{"compound": "kyawthuite (BiSbO4)", "measured": "highest zone-centre phonon = 783 cm⁻¹ (powder, Raman)", "method": "r2SCAN+D4", "remark": "without LO-TO splitting", "top optical phonon [cm⁻¹]": 779}
{"compound": "zinc-blende InAs", "space_group": "F-43m", "measured": "highest zone-centre phonon = 221.8 cm⁻¹ (polycrystal, 295 K, micro-Raman)", "method": "HSEsol", "remark": "without LO-TO splitting", "top optical phonon [cm⁻¹]": 219}
{"compound": "galena (PbS)", "space_group": "Fm-3m", "measured": "highest zone-centre phonon = 65.04 cm⁻¹ (300 K, zone-centre TO phonon)", "method": "MS2", "remark": "without LO-TO splitting", "top optical phonon [cm⁻¹]": 63}
{"compound": "magnetite (Fe3O4)", "space_group": "Fd-3m", "measured": "highest zone-centre phonon = 670 cm⁻¹ (cubic spinel (above Verwey transition), single crystal, 150 K, polarized Raman scattering)", "method": "AM05", "remark": "without LO-TO splitting", "top optical phonon [cm⁻¹]": 616}
{"compound": "rutile RuO2", "measured": "highest zone-centre phonon = 716 cm⁻¹ (rutile, single crystal, B2g, highest of Raman-active modes only, Raman scattering)", "method": "revTPSS", "remark": "without LO-TO splitting", "top optical phonon [cm⁻¹]": 704}
{"compound": "zircon-type LuVO4", "space_group": "I41/amd", "measured": "highest zone-centre phonon = 899 cm⁻¹ (Raman)", "method": "PBE+D3", "remark": "without LO-TO splitting", "top optical phonon [cm⁻¹]": 898}
{"compound": "wurtzite ZnO", "space_group": "P63mc", "measured": "highest zone-centre phonon = 551.7 cm⁻¹ (single crystal, 10 K, inelastic neutron scattering)", "method": "PBE+D3", "remark": "without LO-TO splitting", "top optical phonon [cm⁻¹]": 525}
{"compound": "delafossite CuFeO2", "space_group": "R-3m", "measured": "highest zone-centre phonon = 692 cm⁻¹ (delafossite 3R rhombohedral, single crystal, 300 K, polarized micro-Raman)", "method": "PBE+U", "remark": "without LO-TO splitting", "top optical phonon [cm⁻¹]": 639}